{"formula": "TiW5AlCu", "sg": "Pmm2", "xc": "r²SCAN", "V/N [Å3/atom]": 15.1}
{"formula": "Mn3Sn", "sg": "Fm-3m", "xc": "r²SCAN", "remark": "not the ground state", "V/N [Å3/atom]": 16.3, "experiment": "Mn3Sn (P63/mmc): volume = 15.77 Å³/atom (diffraction)"}